WSSe (P-3m1), sheet, 3 layers / LDA / theoretical bandgap 0.85 eV; vs experimental value: WSSe (P3m1): optical gap 1.89 eV (film, 1 layer, 4 K, reflectance contrast and photoluminescence)
Rb2SnBr3Cl3 (Fmm2, No. 42) / PBE+D3 (remark: doubtful: it includes the strain energy of another functional's geometry) / E_mix (ref. Rb2SnCl6 and Rb2SnBr6, both Fm-3m) 6.243 meV per atom
W2MoSi6 (Fmmm) / PBEsol / bulk modulus 229 GPa
rhombohedral In2O3, (0001) face, 9.7 Å thick film / PBEsol / mean nearest-neighbour distance 2.080 angstrom / slab thickness between the outermost nuclei 7.353 angstrom / shortest nearest-neighbor distance 1.991 angstrom